In the lab, unstrained SrTiO3 (cubic perovskite, Pm-3m) shows a highest zone-centre phonon of 546.1 cm⁻¹ (single crystal, 300 K, FTIR reflectivity). We ran r²SCAN+D3(BJ) on cubic SrTiO₃ ((001) biaxial strain, ε = +1.5%) (remark: without LO-TO splitting) and found that its top optical phonon is 542 cm-1.
We ran rVV10 on SnGeTe₂ (P4mm) and found that its density of states within about 0.2 eV of the Fermi level is 0.420 states/eV per atom and its mean Fermi velocity is 4.857 10⁵ m/s.
When IrCo₂PtSi₄ (Pm) is calculated with DFT-r2SCAN, the density of states within about 0.2 eV of the Fermi level is 0.249 states/eV per atom.
In experiments on Ag3Sb (Pmm2), the volume is 18.93 Å³/atom (diffraction). When dyscrasite (Ag₃Sb) (Pmm2) is calculated with MACE-MPA-0 (machine-learned potential), the volume is 20.2 Å³/atom.